According to HSE06@PBE, Cs2Zn3N2Te in P6/mmm has a calculated minimum direct band gap of 1.344 eV.

According to HSE06, Ga7P4Sb3 in Cm (Cm order with 48% unlike pairs) has a calculated minimum direct band gap of 1.005 eV.

At the revTPSS level, ordered RuGe0.25Si0.75 in R3 (uniaxial strain ε = -2.4% along [0001]) shows a calculated minimum direct band gap of 0.298 eV.

At the revTPSS level, indium tribromide in R-3c shows a calculated minimum direct band gap of 1.340 eV.

According to HSE06@PBE, mercury monoxide in P3221 (+1.5% equibiaxial strain in (0001)) has a calculated minimum direct band gap of 2.445 eV.

At the PBE level, cadmium difluoride in P42/mnm shows a calculated minimum direct band gap of 2.861 eV. As measured, CdF2 (Fm-3m) has a smallest direct gap of 8.7 eV.

At the rev-vdW-DF2 level, Ge2Y2Te5 in P-3m1 shows a calculated minimum direct band gap of 0.926 eV.

At the PBE0@PBE level, BeZnO2 (beryllium zinc oxide) in P3m1 (under uniaxial strain of -1.5% in the [1-100] direction, other dimensions fixed) shows a calculated minimum direct band gap of 4.686 eV.